Formula; Symmetry; Case; Method; Remark; Result; measured
Hf2Zr2N3; I4/mmm; -; MACE-MPA-0 (machine-learned potential); -; lowest optical phonon at the zone centre (negative if imaginary) 132.0 cm⁻¹; -
Mg6HgSe3Te4; R3m; -; r2SCAN meta-GGA; -; hole mass (harmonic mean over directions) 0.301 m_e; -
ZrZn5; Cmmm; -; DFT (PBEsol); -; lowest optical phonon at the zone centre (negative if imaginary) 88.28 cm⁻¹; -
KInSe2; P-3m1; -; optB88-vdW; -; volume 28 Å³ per atom; KInSe2 (C2/c): volume 31.17 Å³/atom (diffraction)
CuC4N2H4Cl2; C2/m; -; r2SCAN+D3(BJ); -; lowest optical phonon at the zone centre (negative if imaginary) 90.90 cm⁻¹; -
Ca2CdO3; P-3m1; -; DD-RSH-CAM; -; calculated smallest direct gap 5.159 eV; -
ordered GaTe0.5S0.5; R3m; -; PET-OMat-S+D3(BJ) (machine-learned potential); without LO-TO splitting; highest zone-center phonon frequency 303 cm⁻¹; -
Rb3K3OTe2; Fmm2; -; WC; doubtful: it includes the strain energy of another functional's geometry; formation energy -1.0 eV per atom; -
Cd3Hg2SSe4; R3m; -; DFT (PBEsol); without LO-TO splitting; highest zone-center phonon frequency 269 cm⁻¹; -
Ag3Tl2BiO6; C2/m; -; MACE-MPA-0 (machine-learned potential); doubtful: the cell and its end members may not have kept one structure; energy of mixing from AgTlO2 and AgBiO2 in the R-3m structure -16.85 meV/atom; -
Ti6C5; C2/m; -; LAK; doubtful: it includes the strain energy of another functional's geometry; formation energy -0.9 eV per atom; -
ScZrN2; P4/mmm; -1.5% uniaxial strain along [110]; HISS; -; calculated band gap 0.0 eV; -
Mg2Hg4Se5S; Cm; -; r2SCAN meta-GGA; -; mean electron effective mass 0.09 electron masses; -
Pt2Mo-type MoNi2; -; -; HISS; -; volume 12 Å³ per atom; -
AgMn2GaTe4; I-42m; on the lattice of AgZn2GaTe4; r2SCAN meta-GGA; -; lowest optical phonon at the zone centre (negative if imaginary) 28.65 cm⁻¹; -
spinel nickel germanate; -; at 8 GPa; HSE12s; -; lowest optical phonon at the zone centre (negative if imaginary) 177.8 cm⁻¹; -
chalcopyrite silver aluminium sulfide; -; +2% uniaxial strain along [001], other dimensions held; DFT (PBEsol); without LO-TO splitting; highest zone-center phonon frequency 423 cm⁻¹; -
Na2Cs; P63/mmc; -; r2SCAN meta-GGA; -; density of states within about 0.4 eV of the Fermi level 0.615 states/eV per atom; -
RbCu2VS4; Ama2; -; r2SCAN meta-GGA; -; volume 23 Å³ per atom; volume 22.71 Å³/atom (293 K, diffraction)
Ti2W2N3; I4/mmm; -; HSE06 hybrid DFT; -; lowest optical phonon at the zone centre (negative if imaginary) 76.13 cm⁻¹; -
CaScZn4; F-43m; -; PET-OMat-S (machine-learned potential); -; bulk modulus 61 GPa; -
B4NP3; P3m1; -; GFN1-xTB (tight binding); -; "elastic constant C44 120.8 GPa; Poisson's ratio (Hill average) 0.219; Vickers hardness (empirical estimate) 20.26 GPa; longitudinal speed of sound in a polycrystal 11.21 km/s; transverse speed of sound in a polycrystal 6.722 km/s; elastic Debye temperature 1011 K"; -
ZrNb2ReS8; P3m1; +1.6% biaxial strain in the (0001) plane; HSE06+D3(BJ); -; "density of states within about 0.4 eV of the Fermi level 0.303 states/eV per atom; spin polarisation near the Fermi level -34.55 %; largest spin moment on one atom 0.536 μB; energy relative to the unstrained cell 7.656 meV/atom; mean in-plane stress, positive in tension 4.050 GPa"; -
TiPdS2; P-6m2; -; r2SCAN meta-GGA; -; "resistivity times mean free path, ρλ (in the basal plane) 17.18 10⁻¹⁶ Ω m²; resistivity times mean free path, ρλ (along c) 12.61 10⁻¹⁶ Ω m²"; -